DFT results

monoclinic CaN (C2/m, no. 12) by r²SCAN -> net spin moment 0.0 μ_B/atom
orthorhombic ordered Hf₀.₅Zr₀.₅Pd (Amm2, no. 38) by r²SCAN -> average volume per atom 19 A^3/atom
tetragonal YBiV₂O₈ (I4̄, no. 82) by r²SCAN+rVV10 -> average volume per atom 12 A^3/atom
hexagonal ScHCl₂ (P6₃/mmc, no. 194) by G₀W₀@r²SCAN -> theoretical difference between the direct and fundamental G0W0 band gaps without excitonic effects 0.03 eV
β-RbCuC₂ by r²SCAN -> electronic part of the relative permittivity at the r²SCAN level 3.62
RhTeCl (Pmmn) by r²SCAN+rVV10 -> E_form -0.6 eV per atom
tetragonal Sr₇Cr₂O₁₁ (I4/mmm, no. 139) by r²SCAN+U -> average volume per atom 14 A^3/atom
LiCu2Si (Fm-3m) by r²SCAN -> D_calc 5.81 g/cm3, decomposition energy (negative if stable) 10 meV per atom, atomization energy per atom 3.72 eV per atom, N(E_F) 0.22 per eV per atom
monoclinic Gd₉O₃N₇ (Cm, no. 8) by GGA-PBE -> maximum local magnetic moment 6.84 μ_B, magnetisation μ_0M 1.34 T, magnetic energy difference ΔE = E_other − E_FM (lowest-energy other order) -4 meV per magnetic atom
monoclinic Fe₇As (C2/m, no. 12) by r²SCAN -> E_form 0.0 eV per atom
orthorhombic SbAsS₂F₂ (Pmc2₁, no. 26) by r²SCAN+D4 -> theoretical energy gap 1.8 eV
cubic Li₃La₃As₄ (I4̄3d, no. 220) by r²SCAN+rVV10 -> net spin moment 0.0 μ_B/atom
monoclinic AgMnO₂ (C2/m, no. 12), double counting: following, kelvin: 600 by PBEsol+DMFT at 600 K, paramagnetic -> paramagnetic bandgap E_g calculated with DMFT 1.6 eV, DMFT long-time local moment along one axis in the paramagnetic state, maximum over sites 3.9 μ_B, largest DMFT instantaneous on-site magnetic moment (z component) 3.98 μ_B; vs observed: AgMnO2 (C2/m): band gap 1.43 eV (powder, indirect optical transition)
tetragonal Mn₃GaH (P4mm, no. 99) by GGA-PBE -> D_calc 7.45 g/cm3, decomposition energy (negative if stable) -9 meV per atom, atomization energy per atom 3.40 eV per atom, N(E_F) 0.44 per eV per atom
AlBN2 (I-42d) by r²SCAN -> D_calc 3.43 g/cm3, decomposition energy (negative if stable) 275 meV per atom, atomization energy per atom 6.07 eV per atom
monoclinic K₂MnO₄ (C2/m, no. 12) by r²SCAN+U -> average volume per atom 17 A^3/atom; vs observed: K2MnO4 (Pnma): volume 16.65 Å³/atom (diffraction)
orthorhombic Cu₂HgS₂ (Amm2, no. 38) by r²SCAN -> E_form -0.2 eV per atom
FeAu(CN)2 (R3m) by r²SCAN -> D_calc 6.02 g/cm3, decomposition energy (negative if stable) 496 meV per atom, atomization energy per atom 5.04 eV per atom, N(E_F) 0.09 per eV per atom
orthorhombic Ba₄In₂Ti₂O₁₁ (Fmm2, no. 42) by HSE -> E_form -2.7 eV per atom
rhombohedral RhIr₃S₆ (R3, no. 146) by a learned potential, on a structure that the potential relaxed and DFT didn't -> mean atomic volume of the structure optimised with a machine-learned potential and not with DFT 16.04 A^3/atom, energy of formation ΔE_f from a machine-learned interatomic potential at the geometry optimized with that potential rather than DFT -0.490 eV per atom, machine-learned force field energy above the hull of competing phases (MLFF-optimised geometry, not optimised by DFT) 14 meV per atom
hexagonal Hf₃Re₃Si₂C (P6̄2m, no. 189) by r²SCAN -> net spin moment 0.0 μ_B/atom
monoclinic ReMn₃B₄ (Pm, no. 6) by r²SCAN -> maximum local magnetic moment 2.61 μ_B, magnetisation μ_0M 1.26 T, absolute spin polarisation at the Fermi level 10 %, magnetic energy difference ΔE = E_other − E_FM (lowest-energy other order) 74 meV per magnetic atom
Ba2La2Mn4O11 (Cmmm), double counting: fixed, kelvin: 600 by PBEsol+DMFT at 600 K with a fixed double counting, paramagnetic -> DMFT-calculated electronic gap of the paramagnet 0.4 eV, DMFT long-time local moment along one axis in the paramagnetic state, maximum over sites 3.8 μ_B, largest DMFT instantaneous on-site magnetic moment (z component) 3.95 μ_B
brucite-type Mn(OH)₂ by r²SCAN+rVV10 -> net spin moment 0.0 μ_B/atom